Computed values

MS-B86bl gives TiZr₂MoN₄ [P3m1] (same cell size and shape as TiNb₂MoN₄) a density of electronic states g(E) within roughly 0.2 eV on either side of the Fermi level of 0.487 states/eV per atom, a DOS spin polarization near E_F of 3.51 % and a largest on-site spin moment of 0.482 μ_B. HSE12s gives In₂AlAs₃ [Cm] a density of electronic states g(E) within roughly 0.2 eV on either side of the Fermi level of 0.323 states/eV per atom. vdW-DF2 gives LaYSbN₂ [I4mm] a density of electronic states g(E) within roughly 0.2 eV on either side of the Fermi level of 1.014 states/eV per atom. vdW-DF2 gives bct In (under uniaxial strain of -0.8% in the [110] direction) a density of electronic states g(E) within roughly 0.2 eV on either side of the Fermi level of 0.662 states/eV per atom, a mean magnitude of the group velocity on the Fermi surface of 10.64 10⁵ m/s, a direction-averaged Drude plasma frequency of 7.938 eV and a mean ρ_0 × λ over crystal directions of 9.172 10⁻¹⁶ Ω m². As measured, unstrained In (I4/mmm) has a plasma energy of 10.9 eV (unrestricted Drude plus two-Lorentz fit). DFT-LDA predicts that B₃AlP₃As [Amm2] has a density of electronic states g(E) within roughly 0.2 eV on either side of the Fermi level of 0.059 states/eV per atom. LDA (VWN) gives TiZn2Ge [P4/mmm] a density of electronic states g(E) within roughly 0.2 eV on either side of the Fermi level of 0.349 states/eV per atom and a mean magnitude of the group velocity on the Fermi surface of 5.892 10⁵ m/s. r2SCAN meta-GGA gives Ag₂CuAsTe₄ [I4̄] a density of electronic states g(E) within roughly 0.2 eV on either side of the Fermi level of 0.219 states/eV per atom. PBEsol+SOC predicts that Y₂ZnCo₃ [R3̄m] has a density of electronic states g(E) within roughly 0.2 eV on either side of the Fermi level of 1.211 states/eV per atom, a largest on-site spin moment of 0.613 μ_B and a largest magnitude of the atomic orbital moment μ_L of 0.064 μ_B. vdW-DF-C09 predicts that Hf3Si5 [P-62m] has a density of electronic states g(E) within roughly 0.2 eV on either side of the Fermi level of 0.492 states/eV per atom. r2SCAN meta-GGA gives ZrTiC [Pmmn] a density of electronic states g(E) within roughly 0.2 eV on either side of the Fermi level of 0.659 states/eV per atom, a direction-averaged Drude plasma frequency of 3.269 eV and a mean ρ_0 × λ over crystal directions of 13.65 10⁻¹⁶ Ω m². LAK predicts that B19 VPt (under uniaxial strain of +4.5% in the [001] direction) has a density of electronic states g(E) within roughly 0.2 eV on either side of the Fermi level of 1.066 states/eV per atom, a mean magnitude of the group velocity on the Fermi surface of 3.073 10⁵ m/s, a strain-induced change in total energy of 25.33 meV atom⁻¹ and a σ_uniaxial (tensile > 0) of 11.76 GPa. optB88-vdW gives Cu₂HgSnSTe₃ [Cm] (at 4.5 GPa) a density of electronic states g(E) within roughly 0.2 eV on either side of the Fermi level of 0.064 states/eV per atom.